Computed values

When Co₈Mn₃ScSi₄ [Pm-3m, No. 221] is calculated with r²SCAN, the largest atomic moment is 3.09 μB, the magnetisation is 1.04 T, the size of the spin polarisation at Fermi level is 100 % and the lead of parallel spins over the best other order is 80 meV per magnetic atom.

We ran r²SCAN on AlFe₄Ge [C2/m, No. 12] and found that its largest atomic moment is 2.62 μB, its magnetisation is 1.57 T, its size of the spin polarisation at Fermi level is 30 % and its lead of parallel spins over the best other order is 88 meV per magnetic atom.

When Co₂FeMn [Fm-3m, No. 225] is calculated with r²SCAN, the largest atomic moment is 3.14 μB, the magnetisation is 2.31 T, the size of the spin polarisation at Fermi level is 29 % and the lead of parallel spins over the best other order is 243 meV per magnetic atom.

When Cr₉O₁₄ [R32, No. 155] is calculated with r2SCAN+U, the largest atomic moment is 2.41 μB, the magnetisation is 0.00 T and the lead of parallel spins over the best other order is -43 meV per magnetic atom.

When BaCs₄P [P4/nmm, No. 129] is calculated with r²SCAN (remark: the magnetic order is undecided), the largest atomic moment is 0.04 μB, the magnetisation is 0.01 T and the size of the spin polarisation at Fermi level is 11 %.

When Ruddlesden-Popper Ca₂MnO₄ [I4₁/acd, No. 142] is calculated with r2SCAN+U, the largest atomic moment is 2.50 μB, the magnetisation is 0.00 T and the lead of parallel spins over the best other order is -34 meV per magnetic atom. As measured, Ca2MnO4 (I41/acd) has an ordered moment of 2.6 μB (for Mn, 1.5 K, neutron powder diffraction).

When CuO₃Ti [P-1, No. 2] is calculated with r2SCAN+U, the largest atomic moment is 0.71 μB, the magnetisation is 0.00 T and the lead of parallel spins over the best other order is -5 meV per magnetic atom.

We ran r2SCAN+U on AlF₆Mn [P-1, No. 2] (remark: the magnetic order is undecided) and found that its largest atomic moment is 3.32 μB, its magnetisation is 0.51 T and its lead of parallel spins over the best other order is 0.0 meV per magnetic atom.

We ran r2SCAN+U on Mg₄O₅V [R-3m, No. 166] and found that its largest atomic moment is 2.16 μB, its magnetisation is 0.00 T and its lead of parallel spins over the best other order is -325 meV per magnetic atom.

When Mg3WO5 [C2/m] is calculated with r2SCAN+U, the largest atomic moment is 0.93 μB, the magnetisation is 0.00 T and the lead of parallel spins over the best other order is -3 meV per magnetic atom.

We ran r2SCAN+rVV10 on ScTeTi [Pnma, No. 62] (remark: the magnetic order is undecided) and found that its largest atomic moment is 0.49 μB, its magnetisation is 0.00 T, its size of the spin polarisation at Fermi level is 0.00 % and its lead of parallel spins over the best other order is -4.6 meV per magnetic atom.

We ran r²SCAN on AsCo₃Ge₂Mn₃ [P-62m, No. 189] and found that its largest atomic moment is 3.51 μB, its magnetisation is 1.20 T, its size of the spin polarisation at Fermi level is 31 % and its lead of parallel spins over the best other order is 74 meV per magnetic atom.

We ran r2SCAN+U on CoMg₁₅O₁₆ [R-3m, No. 166] (remark: the magnetic order is undecided) and found that its largest atomic moment is 2.62 μB, its magnetisation is 0.12 T and its lead of parallel spins over the best other order is 0.0 meV per magnetic atom.

We ran r2SCAN+rVV10 on Nb₂Pb₅Te₂V [P4/mmm, No. 123] (remark: the magnetic order is undecided) and found that its largest atomic moment is 0.22 μB, its magnetisation is 0.01 T, its size of the spin polarisation at Fermi level is 0.00 % and its lead of parallel spins over the best other order is 0.0 meV per magnetic atom.

We ran r²SCAN on DyLi₃Mg₄ [Im-3m, No. 229] (remark: 4f moments left out; the magnetic order is undecided) and found that its largest atomic moment is 0.56 μB.

We ran r2SCAN+U on Mo4O11F [Pc] and found that its largest atomic moment is 0.36 μB, its magnetisation is 0.00 T and its lead of parallel spins over the best other order is -16 meV per magnetic atom.

When MnO₄Pt [P2₁/c, No. 14] is calculated with r2SCAN+U, the largest atomic moment is 2.63 μB, the magnetisation is 0.00 T and the lead of parallel spins over the best other order is -12 meV per magnetic atom.

We ran r²SCAN on V3PtN [Pm-3m] and found that its largest atomic moment is 0.91 μB, its magnetisation is 0.00 T, its size of the spin polarisation at Fermi level is 0.00 % and its lead of parallel spins over the best other order is -45 meV per magnetic atom.

We ran r2SCAN+U on NpWO6 [Pc] and found that its largest atomic moment is 0.90 μB, its magnetisation is 0.00 T and its lead of parallel spins over the best other order is -8 meV per magnetic atom.

We ran r²SCAN on CoNi₃O₇ [P-1, No. 2] and found that its largest atomic moment is 0.78 μB, its magnetisation is 0.12 T and its size of the spin polarisation at Fermi level is 100 %.

When HfMoNb₃V₇ [R3m, No. 160] is calculated with r²SCAN, the largest atomic moment is 0.11 μB, the magnetisation is 0.06 T and the size of the spin polarisation at Fermi level is 13 %.

We ran r²SCAN on MoO₆V₂ [P4₂/mnm, No. 136] and found that its largest atomic moment is 1.22 μB, its magnetisation is 0.50 T and its lead of parallel spins over the best other order is 30 meV per magnetic atom.

We ran r²SCAN on Al₂Fe₇SiTi₂ [Immm, No. 71] and found that its largest atomic moment is 2.58 μB, its magnetisation is 0.00 T, its size of the spin polarisation at Fermi level is 0.00 % and its lead of parallel spins over the best other order is -19 meV per magnetic atom.

When AlCr₂Ga₂La₃O₁₂ [I-42d, No. 122] is calculated with r²SCAN, the largest atomic moment is 2.45 μB, the magnetisation is 0.00 T and the lead of parallel spins over the best other order is -1 meV per magnetic atom.